DFT results

orthorhombic ordered Cd0.25Zn0.75Te0.75Se0.25 (space group Pmm2, No. 25) by PBEsol → formation energy per atom -0.43 eV per atom
rhombohedral Ba2BiNbO6 (space group R-3, No. 148), ε_biax = +2% in the (0001) plane, all other strains zero by PBEsol → computed E_gap 2.16 eV; vs expt.: Ba2BiNbO6 (double perovskite, R-3): band gap = 2.8 eV (film, 300 K, UV-vis-NIR absorption)
Ag2Cu2TiTe4 (space group I-42m), -0.75% biaxial strain in the (001) plane by HSE06 → computed E_gap 1.64 eV
lonsdaleite (C) (space group P63/mmc) by PET-OMAD-S (machine-learned potential) (remark: without LO-TO splitting) → top zone-centre optical mode 1281 cm^-1; vs expt.: C (diamond, Fd-3m): highest zone-centre phonon = 1332 cm⁻¹ (single crystal, T2g, Raman)
cubic ordered Zr0.5Ti0.5W2 (space group F-43m, No. 216) by HSE06 → density of states N(E) averaged over approximately E_F ± 0.2 eV 0.284 states/eV per atom
orthorhombic In2Al2N3As (space group Pmm2, No. 25), in the Ga2Al2N3As lattice by PBEsol (remark: without LO-TO splitting) → top zone-centre optical mode 763 cm^-1
orthorhombic ScRhNiIn (space group Imm2, No. 44) by r2SCAN → density ρ 8.420 g/cm^3, average nearest-neighbour interatomic distance 2.741 angstrom, mean interatomic distance between scandium and its 8 nearest neighbouring atoms 2.741 angstrom
PtS2 (space group R-3m), -3.6% biaxial strain in the (0001) plane, other dimensions held by LDA → computed direct band gap 0.783 eV
orthorhombic Cs3Au2Br (space group Immm, No. 71) by PBEsol → lowest zone-center optical phonon frequency (negative if imaginary) 24.98 cm^-1, orientationally averaged electronic relative permittivity ε_r,∞ 3.509, long-wavelength index of refraction (isotropic average) 1.873
tetragonal Ba3Hf2O7 (space group I4/mmm, No. 139), (100) plane strained biaxially by -0.75% by r2SCAN → lowest zone-center optical phonon frequency (negative if imaginary) 64.57 cm^-1, orientationally averaged electronic relative permittivity ε_r,∞ 4.174, long-wavelength index of refraction (isotropic average) 2.043
trigonal In6P3AsSb2 (space group P3m1, No. 156) by r2SCAN → lowest zone-center optical phonon frequency (negative if imaginary) 26.19 cm^-1
CsYIn2I5Br (space group P1) by PBEsol → orientationally averaged electronic relative permittivity ε_r,∞ 4.637, long-wavelength index of refraction (isotropic average) 2.153
orthorhombic Al3VO4Cl4 (space group Fmm2, No. 42) by r2SCAN+D3(BJ)-ATM → total magnetic moment per atom 0.17 μ_B/atom
monoclinic ZrNbTi2Si4 (space group Pm, No. 6) by r2SCAN+SOC → density of states N(E) averaged over approximately E_F ± 0.2 eV 0.443 states/eV per atom
tetragonal VW2 (space group I4/mmm, No. 139) by LDA → density of states N(E) averaged over approximately E_F ± 0.2 eV 0.418 states/eV per atom, mean Fermi velocity ⟨v_F⟩ 7.502 10⁵ m/s
tetragonal Rb2CdF2Cl2 (space group I4/mmm, No. 139), under 4.5 GPa by HSE06 → computed E_gap 5.59 eV